First-principles data

Q: What does PET-MAD-S 1.6 (machine-learned potential) give for ordered Sc0.6In0.4N in I4/mmm?
A: The bulk modulus is 193 GPa.

Q: What does MACE-MPA-0 (machine-learned potential) give for Ge2NbSi2Ti3 in Pmmm?
A: The bulk modulus is 135 GPa.

Q: What does PET-OMAD-S (machine-learned potential) give for AlGa3N8Sc4 in Pm?
A: The bulk modulus is 129 GPa.

Task: estimate the optB88-vdW result for NTi in Fm-3m (using the HfN cell parameters).
Answer: bulk modulus 107 GPa
In experiments on unstrained NTi (Fm-3m), the bulk modulus is 270 GPa (polycrystal, 298 K).

Q: What does SevenNet-0 (machine-learned potential) give for cubic perovskite F3KMn?
A: The bulk modulus is 55 GPa.
Measurements on F3KMn (Pm-3m) find a bulk modulus of 64 GPa (cubic perovskite, 298 K, Murnaghan equation of state fit, X-ray diffraction under pressure).

Q: What does Stillinger-Weber (force field) give for Cd3Hg3S5Te in P3m1?
A: The bulk modulus is 62 GPa.

Q: What does SevenNet-l3i5 (machine-learned potential) give for InN3ScY in P3m1?
A: The bulk modulus is 180 GPa.

Task: estimate the r2SCAN meta-GGA result for face-centered cubic Ag.
Answer: bulk modulus 105 GPa
In experiments on it, the bulk modulus is 103.6 GPa.

Task: estimate the r2SCAN+D3(BJ)-ATM result for Ba2AlNbO6 in P4/mmm.
Answer: bulk modulus 173 GPa

Task: estimate the SevenNet-l3i5 (machine-learned potential) result for B2CoV in I-4m2.
Answer: bulk modulus 255 GPa

Task: estimate the MACE-MPA-0 (machine-learned potential) result for Be3MnCoZn3 in P-4m2.
Answer: bulk modulus 137 GPa

Q: What does r2SCAN meta-GGA give for AlO3Ru in Pm-3m (remark: not the ground state)?
A: The bulk modulus is 214 GPa.

Q: What does PET-OMat-S (machine-learned potential) give for Al7CuRu8 in I4/mmm?
A: The bulk modulus is 197 GPa.

Q: What does PET-OMat-S (machine-learned potential) give for Al2In3N6Sc in P31m?
A: The bulk modulus is 142 GPa.

Q: What does PW91 give for NaCl-type LaO?
A: The bulk modulus is 125 GPa.

Q: What does PBE+D3 give for Al4As3Sb in Amm2?
A: The bulk modulus is 64 GPa.

Q: What does PET-OMat-S (machine-learned potential) give for Al3Ni5Zn2 in P4/mmm?
A: The bulk modulus is 153 GPa.

Q: What does DFT (PBE) give for Hg3SeTe2 in P3m1 (using the Cd3SeTe2 cell parameters)?
A: The bulk modulus is 41 GPa.

Task: estimate the PET-OMat-S (machine-learned potential) result for CrMoN2 in P3m1.
Answer: bulk modulus 305 GPa

Q: What does DFT (PBEsol) give for bcc Fe in Im-3m?
A: The bulk modulus is 220 GPa.
As measured, it has a bulk modulus of 162 GPa (high-pressure X-ray diffraction).

Q: What does r2SCAN meta-GGA give for L10 FeNi?
A: The bulk modulus is 193 GPa.

Q: What does MACE-MPA-0 (machine-learned potential) give for CdGeO6PbZn in R3?
A: The bulk modulus is 134 GPa.

Task: estimate the r2SCAN meta-GGA result for Cu2S4TiZn in I-42m.
Answer: bulk modulus 84 GPa

Task: estimate the SevenNet-l3i5 (machine-learned potential) result for AlN4Ti3 in Pm-3m (using the Sc3AlN4 cell parameters).
Answer: bulk modulus 152 GPa